Q: What does r2SCAN give for rock-salt zinc oxide?
A: The crystallographic density Dx is 6.900 g/cc and the cell length a is 4.279 Å.
Experimentally, ZnO (Fm-3m) has a density of 6.91 g/cm³ (rock salt) and a = 4.28 Å (powder, energy-dispersive synchrotron X-ray diffraction).

Q: What does PBE give for Hf2SiGe [Pmmm, #47]?
A: The crystallographic density Dx is 10.36 g/cc, the ⟨dNN⟩ is 2.729 Å, the cell length a is 3.794 Å, the lattice parameter b is 3.925 Å, the c-axis lattice parameter is 4.929 Å and the average nearest-neighbor distance at the 12-coordinate Hf site is 2.996 Å.

Q: What does PBEsol give for cubic perovskite BaMoO3 [Pm-3m] (+2% biaxial strain in the (110) plane)?
A: The crystallographic density Dx is 7.046 g/cc, the ⟨dNN⟩ is 2.176 Å, the minimum first-shell coordination distance d_min of O is 2.012 Å, the longest O–neighbour distance in the first coordination sphere is 2.048 Å and the out-of-plane strain ε⊥ for the (110) orientation is -1.610 %.
In the lab, unstrained BaMoO3 (perovskite type, Pm-3m) shows a density of 7.079 g/cm³ (X-ray cell volume).

Task: estimate the PBE result for Mn2BiBr [P3m1].
Answer: crystallographic density Dx 6.625 g/cc, ⟨dNN⟩ 2.873 Å, cell length a 4.189 Å, c-axis lattice parameter 6.577 Å and average nearest-neighbor distance at the 6-coordinate Br site 3.040 Å

Q: What does PBE give for Ni2Ge (dinickel germanide) [P63/mmc, #194]?
A: The crystallographic density Dx is 8.799 g/cc, the ⟨dNN⟩ is 2.401 Å, the cell length a is 4.030 Å, the c-axis lattice parameter is 5.100 Å and the average distance from the Ni site to its first coordination shell is 2.597 Å.
Measurements on it find a = 3.96 Å (NiAs type).

Task: estimate the PBEsol result for Ca2PbO4 (calcium plumbate) [Pbam, #55].
Answer: crystallographic density Dx 6.075 g/cc, ⟨dNN⟩ 2.223 Å, cell length a 5.824 Å, lattice parameter b 9.750 Å, c-axis lattice parameter 3.382 Å and average nearest-neighbor distance at the 7-coordinate Ca site 2.453 Å
In the lab, it shows a = 5.836, b = 9.745, c = 3.381 Å (on the paper's own axes).

Q: What does PBEsol give for δ-TiCu?
A: The crystallographic density Dx is 6.778 g/cc, the ⟨dNN⟩ is 2.657 Å, the cell length a is 2.657 Å, the c-axis lattice parameter is 3.866 Å and the average nearest-neighbor distance at the 12-coordinate Ti site is 2.683 Å.
In the lab, TiCu (P4/mmm) shows a = 3.14, c = 2.856 Å (diffraction). In the lab, TiCu (amorphous) shows a density of 6.25 g/cm³.

Task: estimate the rev-vdW-DF2 result for CdSnO2 [P4mm, #99].
Answer: crystallographic density Dx 6.272 g/cc, ⟨dNN⟩ 2.224 Å, cell length a 3.974 Å, c-axis lattice parameter 4.410 Å and average nearest-neighbor distance at the 4-coordinate Cd site 2.235 Å

Q: What does PBEsol give for Ti3ZrSi8 [Cm, #8]?
A: The crystallographic density Dx is 4.352 g/cc, the ⟨dNN⟩ is 2.500 Å, the cell length a is 7.129 Å, the lattice parameter b is 7.172 Å, the c-axis lattice parameter is 7.087 Å and the angle β between the conventional lattice vectors a and c is 104.6 deg.

Q: What does PBE give for wurtzite cadmium telluride [P63mc, #186]?
A: The crystallographic density Dx is 5.493 g/cc, the ⟨dNN⟩ is 2.866 Å, the cell length a is 4.675 Å, the c-axis lattice parameter is 7.666 Å and the average nearest-neighbor distance at the 4-coordinate Te site is 2.867 Å.
Measurements on it find a density of 5.9 g/cm³ (wurtzite, 300 K) and a = 4.57, c = 7.47 Å (hexagonal).

Task: estimate the r2SCAN result for YSc2In2N5 [Amm2, #38].
Answer: crystallographic density Dx 6.273 g/cc, ⟨dNN⟩ 2.283 Å, cell length a 4.659 Å, lattice parameter b 4.661 Å and c-axis lattice parameter 23.33 Å

Q: What does PBEsol give for BaSrHf2O6 [Imm2, #44]?
A: The crystallographic density Dx is 8.124 g/cc, the ⟨dNN⟩ is 2.178 Å, the cell length a is 5.813 Å, the lattice parameter b is 8.183 Å, the c-axis lattice parameter is 5.826 Å and the average nearest-neighbor distance at the 6-coordinate Hf site is 2.072 Å.

Q: What does PBE give for In4PAs2Sb [Cm]?
A: The crystallographic density Dx is 5.200 g/cc, the ⟨dNN⟩ is 2.652 Å, the cell length a is 14.64 Å, the lattice parameter b is 4.414 Å, the c-axis lattice parameter is 7.647 Å and the angle β between the conventional lattice vectors a and c is 100.0 deg.

Q: What does PBE give for B2 CoFe [Pm-3m, #221] (biaxial ε∥ = +2%, (001) plane)?
A: The crystallographic density Dx is 8.151 g/cc, the ⟨dNN⟩ is 2.477 Å, the minimum first-shell coordination distance d_min of Fe is 2.477 Å, the longest Fe–neighbour distance in the first coordination sphere is 2.477 Å and the out-of-plane strain ε⊥ for the (001) orientation is -2.029 %.
When unstrained CoFe (wairauite, Pm-3m) is measured, the density is 8.23 g/cm³ (calculated from X-ray cell).

Q: What does PBE+D3(BJ) give for VPtS2Se2 [P2/m, #10]?
A: The crystallographic density Dx is 6.934 g/cc, the ⟨dNN⟩ is 2.418 Å, the cell length a is 5.278 Å, the lattice parameter b is 3.480 Å, the c-axis lattice parameter is 6.103 Å and the angle β between the conventional lattice vectors a and c is 90.58 deg.

Q: What does PBE give for GaAl2N2As [P3m1, #156]?
A: The crystallographic density Dx is 4.298 g/cc, the ⟨dNN⟩ is 2.025 Å, the cell length a is 3.400 Å, the c-axis lattice parameter is 8.748 Å and the average nearest-neighbor distance at the 4-coordinate N site is 2.016 Å.